DFT results

1. orthorhombic MgAl3B8 [Pmmm]: r²SCAN density of states within about 0.4 eV of the Fermi level 0.094 states/eV per atom
2. calcite-type chromium(III) borate, Fe_Cr, 1 out of 8: GGA-PBEsol net spin moment of the cell 22 μB, largest spin moment on one atom 2.409 μB
3. beta-gallium(II) selenide, 2D slab, 3-layer slab: LDA calculated band gap 1.06 eV [experimental value: GaSe (P63/mmc): band gap 3.5 eV (film, doped, 1 layer, 77 K, scanning tunnelling spectroscopy)]
4. orthorhombic WTiO4 [Pmma]: r²SCAN volume 11.4 Å³/atom
5. ZrTiP2Cl2, sheet: LDA (remark: doubtful) ionization potential 6.56 eV
6. hexagonal boron nitride (BN) [P-6m2], 2D slab, 4-layer slab: LDA (remark: doubtful) ionization potential 6.14 eV
7. trigonal ordered In0.25Ga0.75N [P3m1], Mn_Ga (site 2 of 3), 8.33% Mn doping: PBE0 calculated widest gap near the Fermi level 0.924 eV, calculated gap between filled and empty levels 0.000 eV, net spin moment of the cell 4 μB, largest spin moment on one atom 3.902 μB [experimental value: In0.25Ga0.75N (alloy, wurtzite, P63mc): band gap 2.71 eV (film, spectroscopic ellipsometry)]
8. C15 ScNi2: r²SCAN density of states within about 0.4 eV of the Fermi level 0.756 states/eV per atom
9. Ge3Si2C [Imm2]: PET-MAD-S 1.6 (machine-learned potential) formation energy 0.20 eV/atom
10. rutile stannic oxide [P42/mnm], F_i^0, 24 atoms/cell: r²SCAN net spin moment of the cell 1 μB, largest spin moment on one atom 0.359 μB
11. tetragonal ordered AlP0.4As0.6 [I-4m2]: GGA-PBEsol lowest optical phonon at the zone centre (negative if imaginary) 72.77 cm⁻¹, mean electronic relative permittivity 9.040, long-wavelength refractive index (mean over directions) 3.007
12. rhombohedral ordered Ge0.125Si0.875 [R3], As_Ge, 1 out of 4: LDA (remark: doubtful: it includes the strain energy of another functional's geometry) substitution energy 0.11 eV
13. rhombohedral ordered GaAs0.75Sb0.25 [R3m], Te_As (site 2 of 3), 1 out of 12: r²SCAN lattice constant a 4.146 Å, lattice constant c 40.22 Å, mean distance from the doped site to its 4 nearest neighbours 2.716 Å, change in volume per atom 2.783 %
14. B3 aluminum arsenide(110) slab, 6.0 Å slab: HSE electron affinity 4.82 eV [experimental value: AlAs (F-43m): electron affinity 3.5 eV (approximate value)]
15. tetragonal ordered Cd0.5Mg0.5Te [P-4m2]: RPBE hole mass (harmonic mean over directions) 0.305 m_e
16. rhombohedral InGa2AlO6 [R3]: HSE calculated band gap 4.73 eV